[r2SCAN+D3(BJ)] WSnS4 (space group P-6m2): density = 5.936 g/cm³, mean distance to the nearest neighbour = 2.494 Å, lattice constant a = 3.366 Å, lattice constant c = 12.28 Å, mean distance from the Sn site to its 6 nearest neighbours = 2.535 Å
[PBEsol] MoWN2 (space group P4/mmm): density = 12.86 g/cm³, mean distance to the nearest neighbour = 2.143 Å, lattice constant a = 3.045 Å, lattice constant c = 4.286 Å, mean distance from the Mo site to its 6 nearest neighbours = 2.150 Å
[rev-vdW-DF2] Ge2Sc4Se3Te5 (space group R3m): density = 5.306 g/cm³, mean distance to the nearest neighbour = 2.774 Å, lattice constant a = 3.973 Å, lattice constant c = 82.44 Å, mean distance from the Sc site to its 6 nearest neighbours = 2.849 Å
[PBEsol] Ru3Pt (space group Pm-3m): density = 15.10 g/cm³, mean distance to the nearest neighbour = 2.686 Å, lattice constant a = 3.798 Å, mean distance from the Ru site to its 12 nearest neighbours = 2.686 Å
[PBE] ordered Sn0.5Ge0.5 (space group #225): density = 6.525 g/cm³, mean distance to the nearest neighbour = 2.898 Å, lattice constant a = 5.797 Å, mean distance from the Ge site to its 6 nearest neighbours = 2.898 Å
[PBEsol] Ba2ZrTiO6 (space group Fm-3m), started as R3m: density = 6.246 g/cm³, mean distance to the nearest neighbour = 2.174 Å, lattice constant a = 8.154 Å, shortest distance from Ti to another atom = 1.983 Å
[rev-vdW-DF2] ordered WSe0.5Te1.5 (space group #156): density = 9.502 g/cm³, mean distance to the nearest neighbour = 2.677 Å, lattice constant a = 3.475 Å, lattice constant c = 13.86 Å, mean distance from the W site to its 6 nearest neighbours = 2.691 Å
[r²SCAN] ZnCdHgSe3 (space group #156): density = 6.320 g/cm³, mean distance to the nearest neighbour = 2.558 Å, lattice constant a = 4.224 Å, lattice constant c = 10.46 Å, mean distance from the Zn site to its 4 nearest neighbours = 2.515 Å
[PBE] Li2TiMoO6 (space group #146): density = 4.065 g/cm³, mean distance to the nearest neighbour = 1.870 Å, lattice constant a = 5.108 Å, lattice constant c = 13.76 Å, mean distance from the Ti site to its 6 nearest neighbours = 2.016 Å
[PBEsol] TaNbN2 (space group Imm2): density = 11.79 g/cm³, mean distance to the nearest neighbour = 2.205 Å, lattice constant a = 2.886 Å, lattice constant b = 2.886 Å, lattice constant c = 10.21 Å, mean distance from the N site to its 6 nearest neighbours = 2.218 Å
[PBE] rutile-type IrO2: density = 11.32 g/cm³, mean distance to the nearest neighbour = 1.981 Å, lattice constant a = 4.540 Å, lattice constant c = 3.189 Å, mean distance from the Ir site to its 6 nearest neighbours = 2.003 Å; vs experiment: density = 11.7 g/cm³, a = 4.49, c = 3.14 Å (rutile)
[PBEsol] AlN (space group #225): density = 4.101 g/cm³, mean distance to the nearest neighbour = 2.025 Å, lattice constant a = 4.049 Å, mean distance from the N site to its 6 nearest neighbours = 2.025 Å; vs experiment: a = 4.045 Å (powder); AlN (point group 6mm, P63mc): density = 3.26 g/cm³
[PBEsol] Y2Ni2SiTe (space group #160): density = 6.482 g/cm³, mean distance to the nearest neighbour = 2.583 Å, lattice constant a = 4.319 Å, lattice constant c = 21.45 Å, mean distance from the Ni site to its 8 nearest neighbours = 2.658 Å
[PBEsol] Co6Mn (space group #164): density = 9.498 g/cm³, mean distance to the nearest neighbour = 2.409 Å, lattice constant a = 2.449 Å, lattice constant c = 27.51 Å, mean distance from the Mn site to its 12 nearest neighbours = 2.416 Å
[PBEsol] Mg4SSeTe2 (space group #160): density = 3.365 g/cm³, mean distance to the nearest neighbour = 2.596 Å, lattice constant a = 4.313 Å, lattice constant c = 42.59 Å, mean distance from the Mg site to its 4 nearest neighbours = 2.654 Å
[PBEsol] ordered W0.5Mo0.5 (space group #141): density = 14.98 g/cm³, mean distance to the nearest neighbour = 2.721 Å, lattice constant a = 6.284 Å, lattice constant c = 6.286 Å
[PBEsol] BaSrZr2O6 (space group #38): density = 5.807 g/cm³, mean distance to the nearest neighbour = 2.208 Å, lattice constant a = 8.309 Å, lattice constant b = 5.878 Å, lattice constant c = 5.895 Å, shortest distance from Zr to another atom = 2.058 Å
[r2SCAN+rVV10] ordered In0.5Ga0.5O (space group #99): density = 5.757 g/cm³, mean distance to the nearest neighbour = 2.022 Å, lattice constant a = 3.670 Å, lattice constant c = 4.637 Å, mean distance from the In site to its 4 nearest neighbours = 2.262 Å
[PBE] wurtzite CdS (space group #186): density = 4.632 g/cm³, mean distance to the nearest neighbour = 2.561 Å, lattice constant a = 4.188 Å, lattice constant c = 6.817 Å, mean distance from the S site to its 4 nearest neighbours = 2.562 Å; vs experiment: density = 4.82 g/cm³ (greenockite, hexagonal), a = 4.135, c = 6.712 Å (298 K, powder X-ray diffraction)
[PBEsol] AgLiTe (space group #62): density = 6.340 g/cm³, mean distance to the nearest neighbour = 2.740 Å, lattice constant a = 7.137 Å, lattice constant b = 4.240 Å, lattice constant c = 8.391 Å, mean distance from the Ag site to its 16 nearest neighbours = 3.400 Å
[PBEsol] Al2PbSnO6 (space group Pmm2): density = 4.463 g/cm³, mean distance to the nearest neighbour = 1.942 Å, lattice constant a = 2.958 Å, lattice constant b = 8.899 Å, lattice constant c = 6.726 Å, mean distance from the Al site to its 6 nearest neighbours = 2.051 Å
[rev-vdW-DF2] 2H-CrSe2: density = 6.187 g/cm³, mean distance to the nearest neighbour = 2.424 Å, lattice constant a = 3.195 Å, lattice constant c = 12.75 Å, shortest distance from Cr to another atom = 2.424 Å
[rVV10] SnPbO2 (space group Cm): density = 7.762 g/cm³, mean distance to the nearest neighbour = 2.205 Å, lattice constant a = 5.183 Å, lattice constant b = 4.873 Å, lattice constant c = 12.12 Å, β of the conventional cell = 90.06 °
[PBEsol] Pt4Mn3Al (space group #229) (remark: not the ground state): density = 13.95 g/cm³, mean distance to the nearest neighbour = 2.659 Å, lattice constant a = 6.140 Å, mean distance from the Pt site to its 8 nearest neighbours = 2.659 Å
[PBEsol] MgZnIr4O8 (space group #216): density = 10.20 g/cm³, mean distance to the nearest neighbour = 2.046 Å
[PBE] Mn2CoPd (space group #123): density = 8.452 g/cm³, mean distance to the nearest neighbour = 2.563 Å, lattice constant a = 2.979 Å, lattice constant c = 6.094 Å, mean distance from the Mn site to its 13 nearest neighbours = 2.732 Å
[r²SCAN] rocksalt TiC: density = 4.889 g/cm³, mean distance to the nearest neighbour = 2.167 Å, lattice constant a = 4.333 Å, mean distance from the Ti site to its 6 nearest neighbours = 2.167 Å; vs experiment: density = 4.93 g/cm³ (face-centred cubic, 298 K), a = 4.32 Å
[PBE] AlB3P4 (space group #215): density = 2.730 g/cm³, mean distance to the nearest neighbour = 2.063 Å, lattice constant a = 4.813 Å, mean distance from the Al site to its 4 nearest neighbours = 2.238 Å
[r²SCAN] CsKH6PbO6 (space group #146): density = 4.426 g/cm³, mean distance to the nearest neighbour = 1.311 Å, lattice constant a = 6.971 Å, mean distance from the Pb site to its 6 nearest neighbours = 2.197 Å
[LDA] Mo: density = 10.52 g/cm³, mean distance to the nearest neighbour = 2.699 Å, lattice constant a = 3.117 Å, mean distance from the Mo site to its 8 nearest neighbours = 2.699 Å; vs experiment: density = 10.22 g/cm³ (at STP), a = 3.14 Å (bcc, 293 K)
[PBE] Ta3SbO10 (space group #6): density = 6.921 g/cm³, mean distance to the nearest neighbour = 1.943 Å, lattice constant a = 3.882 Å, lattice constant b = 3.877 Å, lattice constant c = 13.15 Å, β of the conventional cell = 90.71 °
[r²SCAN] HfNbCN (space group #160): density = 10.76 g/cm³, mean distance to the nearest neighbour = 2.239 Å, lattice constant a = 3.182 Å, lattice constant c = 15.71 Å, mean distance from the Nb site to its 6 nearest neighbours = 2.254 Å